DFT results

According to r2SCAN, orthorhombic GeO$_2$ (C222$_1$) (+2% (001) biaxial strain) (remark: doubtful) has a hole mass (harmonic mean over directions) of 4.118 m_e. According to GFN1-xTB (tight binding), monoclinic Ga$_3$AlN$_4$ (Pm) (-3% biaxial (001) strain at constant perpendicular cell length) has an energy relative to the unstrained cell of 18.27 meV/atom and a mean in-plane stress, positive in tension of -8.158 GPa. At the PBEsol level, a sheet of TaSe2 (+3% uniaxial strain along a shortest lattice vector, other dimensions held) shows a density of states within about 0.2 eV of the Fermi level of 0.786 states/eV per atom, an energy relative to the unstrained cell of 8.999 meV/atom and a uniaxial stress, positive in tension of 2.838 N/m. At the SevenNet-l3i5 (machine-learned potential) level, Sc2Co2N3Cl3 (P-6m2) (remark: not the ground state) shows an elastic constant C44 of 7.26 GPa. At the r2SCAN level, HfZr5N6 (P-6m2) (+2% biaxial strain in the (10-10) plane, other dimensions held) shows a density of states within about 0.4 eV of the Fermi level of 0.282 states/eV per atom, an energy relative to the unstrained cell of 18.12 meV/atom and a mean in-plane stress, positive in tension of 11.84 GPa. At the PBEsol level, rhombohedral Na$_2$SnTeO$_6$ (R-3) (remark: doubtful) shows a mean distance to the nearest neighbour of 2.017 Å, a lattice constant c of 13.41 Å and a mean distance from the Te site to its 6 nearest neighbours of 1.936 Å. According to HSE06@PBE, monoclinic TaNbO$_5$ (C2/m) (external pressure of 1.5 GPa) has a calculated band gap of 3.73 eV. According to TPSS, trigonal Pb$_6$O (P-31c) has a volume of 27.0 Å³ per atom. At the PBE level, AlAs shows a volume of 23.5 Å³ per atom. Experimentally, AlAs (F-43m) has a volume of 22.67 Å³/atom (diffraction). At the PBE level, rhombohedral Pd$_3$GaBiS$_2$ (R-3m) (-1.5% (10-10) biaxial strain) shows a density of states within about 0.2 eV of the Fermi level of 0.426 states/eV per atom, an energy relative to the unstrained cell of 2.785 meV/atom and a mean in-plane stress, positive in tension of -1.422 GPa. According to r2SCAN, trigonal CdHgTe$_2$ (P3m1) (uniaxially strained by +1% along [11-20]) has a calculated band gap of 0.16 eV. According to r2SCAN+rVV10, WMoSSe3 (P3m1) has a calculated band gap of 0.83 eV. According to PBE+U, rhombohedral CaMgFe$_4$O$_8$ (R3m) has a largest spin moment on one atom of 4.103 μB. According to PBEsol, orthorhombic SrPbTi$_2$O$_6$ (Pmm2) has a static dielectric constant of 166.6. As measured, SrPbTi2O6 (alloy, P4mm) has a static permittivity of 813 (298 K, dielectric measurement at 100 Hz). At the r2SCAN level, rhombohedral Ga$_2$SeS (R3m) (remark: doubtful: it includes the strain energy of another functional's geometry) shows a formation energy of -0.72 eV per atom. According to r2SCAN, SrAl2TiO6 (R32) has an electron effective mass of 1.51 electron masses.